fluorite-type AuAl2: theory against experiment

Resistivity at 300 K
- calculated, PBEsol + spin-orbit coupling: 6.9 μΩ cm
- calculated, the Boltzmann equation for a metal (on r²SCAN's electron-phonon coupling, with PBEsol's spin-orbit correction): 7.16 μΩ cm
- calculated, r²SCAN: 5.991 μΩ cm
- calculated, GGA-PBEsol: 5.769 μΩ cm
- measured: 7.9 μΩ cm (face-centred cubic)
- measured: 8 μΩ cm (295 K, quoted from Jan et al.)

Band gap
- calculated, PW91: 0.00 eV
- calculated, GW (G0W0 from PBE): 0.00 eV
- calculated, GGA-PBE: 0.00 eV
- calculated, HSE12: 0.00 eV
- calculated, r²SCAN: 0.00 eV
- calculated, optB86b-vdW: 0.00 eV
- calculated, optB88-vdW: 0.00 eV
- calculated, rSCAN: 0.00 eV
- calculated, HSE: 0.00 eV
- calculated, r²SCAN+D4: 0.00 eV
- calculated, PBEsol+D3(BJ): 0.00 eV
- calculated, LDA (VWN)+SOC: 0.00 eV
- calculated, vdW-DF3-opt2: 0.00 eV
- calculated, GGA-PBEsol: 0.00 eV
- measured: 0 eV (a metal, no gap)

Lattice constant a
- calculated, DFT-LDA: 5.954 Å
- calculated, GGA-PBEsol: 6.001 Å
- calculated, GGA-PBE: 6.057 Å
- calculated, r²SCAN: 6.007 Å
- measured: 6 Å (fluorite, 298 K)
- measured: 6.01 Å (fluorite type)